First-principles data

ordered Zr₀.₅Ti₀.₅N (R3̄m), W_Zr defect, 1 out of 7
functional: GGA-PBEsol
lattice parameter along the a axis: 3.087 Å
unit-cell parameter c: 15.17 Å
⟨dNN⟩ (dopant site, 6-fold coordination): 2.217 Å
relative change in mean atomic volume: -1.290 %

ordered Sb₂Se₁.₅Te₁.₅, Bi_Te defect (site 2 of 3) in a sheet, x_Bi = 8.33%
functional: GGA-PBE
remark: doubtful: the moment doesn't fit the electron count, so bands are partly filled on this k-mesh
total spin moment ms of the cell: 0.786 μB
max. atomic spin moment ms: 0.064 μB

GeSb₂Se₄ (R3m), 2D slab, 1 monolayer
functional: rev-vdW-DF2
remark: doubtful: the gap is so narrow that the bands may be crossed or inverted
computed lowest direct bandgap: 0.403 eV

Ru₂PtNi(010) surface (Cm), 5.3 Å thick film
functional: r²SCAN
work function φ: 4.8 eV

Ta₂Mo₂CN (I4̄m2), W_Mo defect, 1 out of 10
functional: GGA-PBEsol
lattice parameter along the a axis: 4.334 Å
unit-cell parameter c: 8.024 Å
⟨dNN⟩ (dopant site, 3-fold coordination): 2.136 Å
relative change in mean atomic volume: 0.012 %

NiAs-type BiNi (P6₃/mmc)
functional: GGA-PBEsol
V/N: 19 Å^3/atom

silicon, Siᵢ⁰ defect, supercell of 32 atoms
functional: SCAN
computed maximum gap around the Fermi energy: 0.754 eV
computed highest occupied to lowest unoccupied eigenvalue gap: 0.000 eV
expt.: undoped Si (cubic, Fd-3m): band gap = 1.12 eV (298 K)

ZrSnS4 (Imma), (110) surface, 10.2 Å film
functional: GGA-PBEsol
remark: doubtful: it includes the strain energy of another functional's geometry
E_surf: 0.4 J/m2

Ba₃HfTi₂O₉ (P3̄m1)
functional: SevenNet-l3i5 (machine-learned potential)
bulk modulus B: 159 GPa

vanadium dioxide(R)
functional: r²SCAN
electronic density of states near the Fermi level (within about 0.4 eV): 0.447 states/eV per atom
electron spin polarization in an energy window around EF: 99.23 %
max. atomic spin moment ms: 0.878 μB

Sn₂GeSeTe₂ (P3m1), S_Te defect (6-fold site), 1 out of 8
functional: r²SCAN
substitution energy: -0.3 eV

LaCuOSe (P4/nmm), S substituting for Se, 1 in 8
functional: AM05
remark: doubtful: it includes the strain energy of another functional's geometry
substitution energy: -0.2 eV

InGa₃AlP₅ (R3m)
functional: HSE
computed VBM–CBM gap: 2.0 eV

Bi₅SbSeTe₈ (Cm), 2D slab, 2-layer
functional: rev-vdW-DF2
computed lowest direct bandgap: 0.496 eV

KLiAu₂S₂(010) surface (Amm2), 14.7 Å thick film
functional: HSE06@PBE
remark: doubtful: the cells may differ in a second way, such as a distortion that only some of them made, so their differences needn't come from the stated change
computed lowest direct bandgap: 2.479 eV

cubic strontium stannate
functional: PBE0
computed VBM–CBM gap: 3.4 eV
expt.: SrSnO3 (Pnma): band gap = 3.93 eV

NbWSe₄ (P6̄m2), Ta_Nb defect, 1 out of 4
functional: rVV10
electronic density of states near the Fermi level (within about 0.4 eV): 0.392 states/eV per atom

SiGe (Iba2), (100) surface, 6.8 Å film, hydrogen-capped
functional: r²SCAN
remark: doubtful: it includes the strain energy of another functional's geometry
surface formation energy with respect to the bulk and H₂ molecules: 0.136 J/m2

molybdenum disilicide, (001)-oriented film, t ≈ 8 Å, outermost Si atoms replaced with As
functional: optB86b-vdW
electronic density of states near the Fermi level (within about 0.2 eV): 0.685 states/eV per atom

Ta₂WS₆ (Cm)
functional: PBE+D3(BJ)
V/N: 18 Å^3/atom

fluorite protactinium dioxide
functional: MACE-MPA-0 (machine-learned potential)
V/N: 14 Å^3/atom
expt.: volume = 14.00 Å³/atom (diffraction)

CrTaO4 (Cmmm), (100) surface, 12.9 Å film
functional: vdW-DF-C09
electronic density of states near the Fermi level (within about 0.2 eV): 0.329 states/eV per atom
electron spin polarization in an energy window around EF: 61.31 %
max. atomic spin moment ms: 2.734 μB

pyrite-type ZnSe2 (Pa-3), (110) surface, 9.0 Å film
functional: GGA-PBE
EA: 4.4 eV

Zr₂CSi(010) surface (Pmc2₁), 10.1 Å thick film
functional: GGA-PBEsol
electronic density of states near the Fermi level (within about 0.2 eV): 0.473 states/eV per atom